Calculated properties

| crystal | symmetry | system | functional | remark | largest local spin magnetic moment μ_spin [μ_B] | measured |
|---|---|---|---|---|---|---|
| VSeTe | - | sheet | HSE06 | - | 1.376 | - |
| HfZr2VS8 | P3m1 | - | rev-vdW-DF2 | - | 1.149 | - |
| V4FeAl | P4/mcc | - | PBE | - | 0.000 | - |
| VS2 | Pa-3 | - | PBE | - | 2.967 | - |
| Pb2TiTaO6 | P4/mmm | uniaxially strained by +0.5% along [100] | PBEsol | doubtful | 0.345 | - |
| Ni2GeO4 | Fd-3m | - | PBEsol+U | - | 1.677 | ordered moment = 2.2 μB (cubic, for Ni, 4.2 K) |
| Mn2FeMoO6 | P1 | - | PBE+U | - | 4.580 | Mn2FeMoO6 (R3): ordered moment = 3.8 μB (for Mn, 10 K, powder neutron diffraction) |
| W2MoCo20C6 | Fm-3m | - | PBE | - | 0.870 | - |